DFT results

Ni3 S8 Ta2 (Pbam, #55) by r2SCAN+rVV10 => magnetic moment per atom 0.00 μB per atom
As1 Ba24 Bi15 O64 (R3m, #160) by r2SCAN => magnetic moment per atom 0.00 μB per atom
Ag1 La3 Se7 Si1 (P6₃, #173) by r2SCAN+rVV10 => magnetic moment per atom 0.00 μB per atom
Ca5In2Sb6 (Pbam) by r2SCAN+rVV10 => magnetic moment per atom 0.00 μB per atom
Bi3 La1 S6 (P2₁/m, #11) by r2SCAN => magnetic moment per atom 0.00 μB per atom
Al2 Ge4 Ru3 (Cmcm, #63) by r2SCAN => magnetic moment per atom 0.00 μB per atom
Mo₆Co₇ μ phase by PBEsol => magnetic moment per atom 0.13 μB per atom
Ga2 Ge1 O5 (P1̄, #2) by r2SCAN => magnetic moment per atom 0.00 μB per atom
CuHf15O32 (P1) by r2SCAN (remark: the magnetic order is undecided) => magnetic moment per atom 0.06 μB per atom
Cs2 Pb1 Te3 (Pnma, #62) by r2SCAN+rVV10 => magnetic moment per atom 0.00 μB per atom
C36 ZrFe₂ by r2SCAN => magnetic moment per atom 1.21 μB per atom; vs experiment: ZrFe2 (Fd-3m): saturation moment per atom = 1.153 μB (single crystal, 4.2 K, saturation magnetization)
Pa2VS6 (C2/m) by r2SCAN+rVV10 => magnetic moment per atom 0.00 μB per atom
Be1 O3 Si1 (P2₁, #4) by r2SCAN+rVV10 => magnetic moment per atom 0.00 μB per atom
Ag7 Cd6 (R3̄m, #166) by r2SCAN+rVV10 => magnetic moment per atom 0.00 μB per atom
N6 W1 Zr3 (Ibca, #73) by r2SCAN => magnetic moment per atom 0.00 μB per atom
Ga2 O7 Si2 (P2₁/c, #14) by r2SCAN => magnetic moment per atom 0.00 μB per atom